tetragonal YCuZnAl2 in I4mm | r2SCAN | lattice parameter along the a axis 4.066 Å | unit-cell edge length c 10.65 Å | volumetric mass density 5.128 g/cm^3 | average nearest-neighbor distance ⟨d_NN⟩ 2.543 Å
monoclinic InGa2AlP3Sb in Cm | r²SCAN+D3(BJ) | directional harmonic mean hole mass ⟨1/m_h*⟩⁻¹ 0.235 m0
tetragonal K2CdSiO4 in I-4 | r2SCAN | ΔH_f -2.21 eV atom⁻¹
PdPtBr6 in R-3 | HSEsol | volume per atom 24.4 A^3/atom
triclinic CsRb2GaF6 in P-1 | WC | electron effective mass m* 0.49 m0
rhombohedral AgRhSe2 in R-3m | TM | computed E_gap 0.00 eV
rhombohedral CsNdO2 in R-3m, at a pressure of 8 GPa | r²SCAN+SOC | largest local magnetic moment (spin contribution) 2.646 μ_B | largest absolute orbital contribution to an atom's magnetic moment 0.565 μ_B
rhombohedral FePtF6 in R-3, lattice fixed to that of CuPtF6 | PET-OMat-S (machine-learned potential) (remark: without LO-TO splitting) | ω_max(Γ) 638 1/cm
monoclinic Cd3HgSSe3 in Pm | r2SCAN | electron effective mass m* 0.07 m0
TiVMoRu in F-43m | PBEsol | average DOS within approximately ±0.2 eV of the Fermi level 0.725 states/eV per atom | avg. Fermi velocity v_F 4.319 10⁵ m/s | Hill-averaged shear modulus G_H 99.12 GPa | aggregate Young's modulus Y (VRH) 260.9 GPa | elastic modulus C11 422.4 GPa | elastic modulus C12 143.1 GPa
monoclinic Re2MoS4SeTe in Cm | r²SCAN+D3(BJ) | ΔH_f -0.56 eV atom⁻¹
fluorite cadmium difluoride in Fm-3m, -1.5% [111] uniaxial strain | TASK | computed E_g^dir 5.884 eV [lab value: unstrained CdF2 (Fm-3m): smallest direct gap 8.4 eV]
tetragonal RuPtAl2 in P4/mmm | MACE-MPA-0 (machine-learned potential) | Hill-averaged shear modulus G_H 103.2 GPa | aggregate Young's modulus Y (VRH) 267.9 GPa | elastic modulus C11 359.7 GPa | elastic modulus C12 145.1 GPa | elastic modulus C13 171.4 GPa | elastic modulus C33 292.2 GPa
cubic TiNb3 in Fm-3m | MACE-MPA-0 (machine-learned potential) | aggregate compressional wave velocity V_P 4.347 km/s | transverse wave speed c_T in a polycrystalline solid 0.937 km/s | Debye temperature from elastic constants 121.6 K [lab value: Ti0.25Nb0.75 (alloy, Im-3m): Debye temperature 265 K (calorimetric, low-temperature specific heat)]
hexagonal RbAg5 in P6/mmm | HSE06 (remark: doubtful) | average DOS within approximately ±0.2 eV of the Fermi level 0.213 states/eV per atom
monoclinic HfZrTiS6 in Cm, -2.4% [010] uniaxial strain | rVV10 | minimum optical phonon frequency ω_min at the Γ point (imaginary modes negative) -93.21 1/cm